Task: estimate the DD-RSH-CAM result for kagome-staircase nickel orthovanadate.
Answer: calculated largest energy gap near the Fermi level 4.579 eV, calculated occupied-unoccupied gap 4.579 eV and maximum local spin moment 1.829 Bohr magnetons
Experiment gives it a band gap of 2.35 eV (Kagome staircase, commensurate antiferromagnetic state, single crystal, 1.6 K, optical absorption) and an ordered moment of 2.28 μB (single crystal, for Ni, 0.1 K, single-crystal neutron diffraction).

Q: What does HSE06 give for AlN [R3m]?
A: The lattice parameter along the a axis is 3.093 Å and the lattice constant c is 37.62 Å.

Task: estimate the HISS result for the (10-11) surface plane of Ru2SrO6 [P63/mcm, hexagonal] (film thickness 4.1 Å).
Answer: calculated band gap E_g 0.75 eV
In experiments on bulk Ru2SrO6 (P-31m), the band gap is 0.4 eV (single crystal, 10 K, Ru L3 RIXS).

Q: What does mTASK give for VMo3S4Te4 [Imm2, orthorhombic]?
A: The DOS within ~0.4 eV of E_F is 0.347 states/eV per atom.

Q: What does HSE06 give for PbSr3NaB3N6 [R-3m, rhombohedral]?
A: The m_e* is 0.59 mₑ.

Task: estimate the HSE06 result for a neutral Pt-on-Si antisite in PtSiSb [Pbca] (24-atom cell).
Answer: calculated occupied-unoccupied gap 0.000 eV

Q: What does r²SCAN give for the (001) surface plane of AlPdY [Pnma, orthorhombic] (film thickness 15.3 Å)?
A: The calculated band gap E_g is 0.00 eV.

Task: estimate the r²SCAN result for the (100) surface plane of SnCuAg2Se4 [I-42m, tetragonal] (film thickness 5.7 Å).
Answer: average nearest-neighbor distance 2.497 Å, distance between the top and bottom atomic planes of the slab 5.500 Å and closest atom–atom distance 2.380 Å

Q: What does HSE06 give for a (001) thin film of BiAuTe (film thickness ~10 Å, plane indexed on the ordered lattice, Sb replacing the outermost Bi atoms)?
A: The calculated band gap E_g is 0.00 eV.

Task: estimate the HSE06 result for the (100) surface plane of AlGa4P4As [I-4m2, tetragonal] (film thickness 7.8 Å).
Answer: CBM depth below vacuum 3.94 eV

Task: estimate the GGA-PBEsol result for IrCoTa2Ge2 [Pmc21, orthorhombic].
Answer: DOS within ~0.4 eV of E_F 0.442 states/eV per atom and ΔE_mix vs. Pnma TaCoGe and Pnma TaIrGe -1.218 meV per atom

Q: What does SOGGA give for a neutral Li interstitial in Pb3Zr2TiO9 [P3m1] (30-atom cell, from the pure elements) (remark: doubtful: it includes the strain energy of another functional's geometry)?
A: The energy of formation is 0.05 eV.

Task: estimate the GGA-PBEsol result for Fe4CaSr3O12 [Amm2, orthorhombic].
Answer: lattice parameter along the a axis 7.510 Å, unit-cell edge length b 7.515 Å and lattice constant c 7.554 Å

Task: estimate the LDA result for an In substitutional on Ta in TaZrSr2O6 [P-1, triclinic] (substituted fraction x = 1/4) (remark: doubtful: it includes the strain energy of another functional's geometry).
Answer: energy of substitution 2.47 eV

Task: estimate the GGA-PBEsol result for the (11-20) surface plane of Hg2Cd2MgTe5 [R3m, rhombohedral] (film thickness 4.6 Å).
Answer: surface energy σ 0.21 J/m^2

Task: estimate the GGA-PBEsol result for a neutral In self-interstitial in BiInMg [F-43m, cubic] (24-site supercell, all Δμ = 0 relative to the elemental phases) (remark: doubtful).
Answer: energy of formation 0.79 eV